Computed values

When cubic calcium manganese fluoride (CaMnF₆) (space group Fm3̄m) is calculated with r2SCAN, the largest local spin magnetic moment μ_spin is 2.755 μB.
We ran PBEsol on alpha-NiMoO4 (space group C2/m) (+2.4% biaxial strain in the (100) plane, other dimensions held) and found that its largest local spin magnetic moment μ_spin is 1.536 μB, its E_strain is 13.66 meV/atom and its avg. in-plane stress (+ = tension) is 7.160 GPa. Experimentally, unstrained NiMoO4 (C2/m) has an ordered moment of 1.45 μB (for Ni, 1.5 K, neutron powder diffraction).
We ran rev-vdW-DF2 on trigonal hafnium vanadium zirconium sulfide (HfVZr₃S₁₀) (space group P3m1) and found that its largest local spin magnetic moment μ_spin is 1.175 μB.
We ran r2SCAN on tetragonal CrPt₂In intermetallic (space group P4/mmm) ((001) biaxial strain, ε = +2.4%) and found that its largest local spin magnetic moment μ_spin is 3.826 μB and its avg. in-plane stress (+ = tension) is 3.594 GPa.
We ran rev-vdW-DF2 on MnI3 (space group P63/mcm) (spins 90° spiral) and found that its largest local spin magnetic moment μ_spin is 3.637 μB and its energy relative to the ferromagnetically initialized state is 19.85 meV per Mn atom.
When orthorhombic calcium titanium fluoride (CaTiF₅) (space group Immm) is calculated with HSE06 (remark: not the ground state), the largest local spin magnetic moment μ_spin is 0.903 μB.
When monoclinic rubidium titanium selenide (RbTiSe₂) (space group C2/c) is calculated with vdW-DF-C09, the largest local spin magnetic moment μ_spin is 0.954 μB.
We ran HSE06 on HfMoW2O10 (space group Cm) and found that its largest local spin magnetic moment μ_spin is 0.922 μB.